Calculated properties

Q: What does PET-OMAD-S (machine-learned potential) give for TiAuAl [Immm, no. 71]?
A: The bulk modulus is 131 GPa.

Task: estimate the GGA-PBEsol result for Ti2PdPtGe2 [P-4m2, no. 115].
Answer: mean atomic volume 17.1 A^3/atom

Q: What does MS-PBEl give for W8Al3C [P422, no. 89]?
A: The density of states N(E) averaged over approximately EF ± 0.4 eV is 0.617 states/eV per atom.

Task: estimate the MS1 result for RuAl4 [P-6m2, no. 187].
Answer: density of states N(E) averaged over approximately EF ± 0.2 eV 0.426 states/eV per atom

Task: estimate the r2SCAN meta-GGA result for CsRbAgSb [Ama2] (+3% biaxial strain in the (001) plane, other dimensions held).
Answer: energy relative to the unstrained structure 8.396 meV per atom and mean biaxial stress (tension positive) 1.030 GPa

Task: estimate the r2SCAN meta-GGA result for KRb3Sr4BiAs3 [I4mm, no. 107].
Answer: hole effective mass mh* harmonically averaged over directions 0.982 m0, highest Γ-point phonon frequency of the simulation cell 162.0 cm^-1 and E_mix (ref. KRb3Sr4Bi4 and KRb3Sr4As4, both I4mm) 9.527 meV per atom

Task: estimate the GGA-PBEsol result for CuAgIn2S2Se2 [P1, no. 1].
Answer: Voigt–Reuss–Hill shear modulus 19.39 GPa, E_VRH 52.75 GPa, highest Γ-point phonon frequency of the simulation cell 302.2 cm^-1, E_mix (ref. AgInSSe and CuInSSe, both Cc) 3.346 meV per atom, ν (Hill average) 0.360 and longitudinal wave velocity of the polycrystalline aggregate 4.049 km s⁻¹

Task: estimate the MACE-MPA-0 (machine-learned potential) result for MgCd3Hg2Te6 [P3m1, no. 156].
Answer: lowest optical phonon frequency at Γ (imaginary shown as negative) 16.66 cm^-1

Task: estimate the MACE-MPA-0 (machine-learned potential) result for Sr2SiO4 [P2_1/m, no. 11].
Answer: mean atomic volume 15.5 A^3/atom

Q: What does r2SCAN+rVV10 give for W2TiMoTe8 [P-6m2, no. 187] (-0.75% uniaxial strain parallel to [11-20])?
A: The density of states N(E) averaged over approximately EF ± 0.4 eV is 0.239 states/eV per atom, the energy relative to the unstrained structure is 0.500 meV per atom and the uniaxial stress (tension positive) is -0.795 GPa.

Task: estimate the DFT-LDA result for ordered Cd0.5Mg0.5S0.5Se0.5 [R3m, no. 160] (biaxial ε∥ = +0.75%, (0001) plane).
Answer: energy relative to the unstrained structure 0.825 meV per atom and mean biaxial stress (tension positive) 0.732 GPa

Task: estimate the r2SCAN meta-GGA result for MgLaNi2P2 [P-3m1, no. 164].
Answer: density of states N(E) averaged over approximately EF ± 0.2 eV 0.478 states/eV per atom

Q: What does PET-MAD-S 1.6 (machine-learned potential) give for CaRh3SiGe [P-6m2, no. 187]?
A: The Voigt–Reuss–Hill shear modulus is 89.29 GPa, the E_VRH is 223.2 GPa, the C11 is 243.3 GPa, the C12 is 59.82 GPa, the C13 is 109.6 GPa and the C33 is 332.2 GPa.

Task: estimate the vdW-DF3-opt2 result for AuCuSn [Imm2].
Answer: density of states N(E) averaged over approximately EF ± 0.4 eV 0.343 states/eV per atom

Task: estimate the GFN1-xTB (tight binding) result for anti-CdI2-type Ti2O [P-3m1, no. 164] (-2% uniaxial strain parallel to [1-100]).
Answer: lowest optical phonon frequency at Γ (imaginary shown as negative) 153.5 cm^-1

Q: What does r2SCAN meta-GGA give for CsNbO3 [R3m] (remark: doubtful)?
A: The hole effective mass mh* harmonically averaged over directions is 2.178 m0.

Task: estimate the r2SCAN meta-GGA result for Sn3NbS2Se3 [P3m1, no. 156].
Answer: calculated band gap 0.00 eV

Task: estimate the rMS-RPBEl result for Pd (biaxial ε∥ = -1.5%, (111) plane).
Answer: mean atomic volume 14.6 A^3/atom
Experiment gives unstrained Pd (Fm-3m) a volume of 14.75 Å³/atom (diffraction).

Q: What does MACE-MPA-0 (machine-learned potential) give for ZnAlInTiO6 [R3, no. 146]?
A: The bulk modulus is 133 GPa.

Task: estimate the r2SCAN+rVV10 result for NiAsS4 [C2/m, no. 12].
Answer: calculated band gap 0.00 eV

Task: estimate the GGA-PBEsol result for Mg2ScZrAu2Ag2 [P-4m2, no. 115].
Answer: C33 134.3 GPa, C44 52.01 GPa, ν (Hill average) 0.353, longitudinal wave velocity of the polycrystalline aggregate 4.089 km s⁻¹, shear sound speed (polycrystalline) 1.950 km s⁻¹ and elastic-constant Debye temperature TD 247.9 K

Q: What does r2SCAN meta-GGA give for TaNiP [P6_3/mmc, no. 194]?
A: The ρ0 × λ (∥ c) is 31.06 10⁻¹⁶ Ω m².

Q: What does MACE-MPA-0 (machine-learned potential) give for Mo3Cu [Immm]?
A: The bulk modulus is 206 GPa.

Q: What does r2SCAN+rVV10 give for Ca3Zn5O8 [P3m1, no. 156]?
A: The heat of formation is -2.10 eV/atom.

Task: estimate the GGA-PBEsol result for PbCd2Se3 [Imm2, no. 44].
Answer: highest Γ-point phonon frequency of the simulation cell 180.4 cm^-1

Task: estimate the r2SCAN+D3(BJ) result for Cs2CaMgF6 [Fm-3m, no. 225].
Answer: calculated band gap 8.44 eV

Task: estimate the r2SCAN meta-GGA result for ordered Ge0.5Sn0.5PbC [P3m1, no. 156].
Answer: density of states N(E) averaged over approximately EF ± 0.2 eV 0.392 states/eV per atom

Task: estimate the PET-OMAD-S (machine-learned potential) result for Ti6InBi [Pm-3, no. 200] (remark: without LO-TO splitting).
Answer: highest optical phonon frequency at Γ 270 cm^-1

Q: What does HSE06 hybrid DFT give for Rb2HfBr6 [Fm-3m] (on the lattice of Rb2HfCl6)?
A: The calculated direct band gap is 4.176 eV.

Q: What does r2SCAN+D3(BJ) give for CsLiZnS2 [I-4m2, no. 119] (remark: without LO-TO splitting)?
A: The highest optical phonon frequency at Γ is 425 cm^-1.

Task: estimate the rev-vdW-DF2 result for AsSeF [P2_1/m, no. 11].
Answer: average electron effective mass 0.25 m0

Task: estimate the SevenNet-0 (machine-learned potential) result for Ba3SnTi2O9 [P-3m1, no. 164].
Answer: bulk modulus 155 GPa